Computed values

When Pt2CuGa (space group P4/mmm, tetragonal) is calculated with DFT-PBEsol, the ΔHf is -0.49 eV/atom.

We ran DFT-r2SCAN on Al3BP4 (space group Cm, monoclinic) and found that its G_VRH is 60.87 GPa, its isotropic Young's modulus in the Voigt–Reuss–Hill (VRH) scheme is 151.6 GPa, its highest Γ-point phonon frequency of the simulation cell is 597.4 cm⁻¹, its BP–AlP mixing energy (P63mc endmembers as reference) is 196.5 meV atom⁻¹, its νH is 0.245 and its empirically predicted hardness HV is 9.191 GPa.

When InGaSTe (space group P-3m1, trigonal) (-1.5% biaxial strain in the (0001) plane) is calculated with BEEF-vdW, the ΔE vs. the undeformed cell is 3.163 meV atom⁻¹ and the mean in-plane stress (negative in compression) is -1.026 GPa.

When CaCdVO4 (space group Cm) is calculated with revPBE0, the mean atomic volume is 13.8 Å³ per atom.

We ran rVV10 on BTeF (space group Amm2, orthorhombic) and found that its mean atomic volume is 23.6 Å³ per atom.

When LiInCu4 (space group F-43m, cubic) is calculated with DFT (LDA), the density of states N(E) averaged over approximately EF ± 0.2 eV is 0.428 states/eV per atom.

When CsICl2 (space group P63/mmc) is calculated with DFT-r2SCAN, the mean atomic volume is 53.5 Å³ per atom. In experiments on CsICl2 (R-3m), the volume is 35.27 Å³/atom (diffraction).

We ran DFT-r2SCAN on KYS2 (space group R-3m, rhombohedral) and found that its static k value is 10.9.